Simulation summary

Crystal	Symmetry	System	measured	Functional	Remark	Result
Ag<sub>2</sub>CuSi	P4/mmm, no. 123	-	-	MACE-MPA-0 (machine-learned potential)	doubtful: the cell is unstable against strain in DFT	elastic constant C<sub>11</sub> 85.48 GPa; elastic constant C<sub>12</sub> 102.9 GPa; elastic constant C<sub>13</sub> 78.07 GPa; elastic constant C<sub>33</sub> 147.5 GPa; elastic constant C<sub>44</sub> 31.46 GPa
LaYPd<sub>2</sub>O<sub>5</sub>	Pm, no. 6	-	-	r²SCAN	-	static ε<sub>r</sub> 18
Zr<sub>2</sub>WS<sub>6</sub>	C2/m, no. 12	-	-	HSE	-	theoretical bandgap 0.0 eV
Sn4SeS3	Cm	-	-	r2SCAN+rVV10	-	mean S–neighbor distance (3 nearest neighbors) 2.660 Å; mean Se–neighbor distance (3 nearest neighbors) 2.810 Å
K<sub>2</sub>TlVSe<sub>4</sub>	I-42m, no. 121	+2% uniaxial strain along [001]	-	HSE	-	mean lateral strain ε<sub>lat</sub> -0.278 %
Mg<sub>4</sub>ZnS<sub>4</sub>Se	R3m, no. 160	-	-	r2SCAN+rVV10	-	formation energy from the elements -1.5 eV per atom
LiNbF6	C2/m	-	-	GGA-PBEsol	-	lowest optical phonon frequency at Γ (imaginary shown as negative) 14.96 cm^-1; average ε<sub>∞</sub> 2.132; directionally averaged long-wavelength refractive index 1.460
Mo<sub>2</sub>Ru<sub>4</sub>AgAl	R-3m, no. 166	-	-	MACE-MPA-0 (machine-learned potential)	-	G<sub>VRH</sub> 66.20 GPa; E<sub>Hill</sub> 183.1 GPa; elastic constant C<sub>11</sub> 394.1 GPa; elastic constant C<sub>12</sub> 224.8 GPa; elastic constant C<sub>13</sub> 183.5 GPa; elastic constant C<sub>33</sub> 379.1 GPa
Bi2O2Se	I4/mmm	+2.4% shear strain between [100] and [001]	unstrained Bi2O2Se (I4/mmm): thermal conductivity = 1 W/(m K) (polycrystal, 295 K, measured total); unstrained Bi2O2Se (I4/mmm): thermal conductivity = 1.74 W/(m K) (single crystal, in the basal plane, 300 K, frequency-domain thermoreflectance), thermal conductivity = 0.92 W/(m K) (single crystal, along c, 300 K, frequency-domain thermoreflectance)	r²SCAN	-	lowest optical phonon frequency at Γ (imaginary shown as negative) 23.93 cm^-1; directionally averaged lattice thermal conductivity κ<sub>L</sub> at 300 K 1.758 W m-1 K-1; κ<sub>lat</sub> ⊥ c at 300 K 2.133 W m-1 K-1; κ<sub>ph</sub> ∥ c at 300 K 1.008 W m-1 K-1; average κ<sub>L</sub> at 300 K (isotopically pure) 1.763 W m-1 K-1
InSn	I41/amd	-	-	GGA-PBEsol	-	product of resistivity and electron mean free path in the ab plane 8.046 10⁻¹⁶ Ω m²; c-axis resistivity–mean free path product 6.832 10⁻¹⁶ Ω m²
Ba<sub>2</sub>CaSrNb<sub>2</sub>O<sub>9</sub>	P-3m1, no. 164	-	-	r2SCAN+D3(BJ)	doubtful: the cell and its end members may not have kept one structure	excess enthalpy over a mechanical mixture of P-3m1 Ba<sub>3</sub>SrNb<sub>2</sub>O<sub>9</sub> and P-3m1 Ca<sub>3</sub>SrNb<sub>2</sub>O<sub>9</sub> 21.12 meV/atom
HfScB4	P6/mmm	1 + 1 superlattice	-	PBEsol+SOC	-	theoretical bandgap 0.0 eV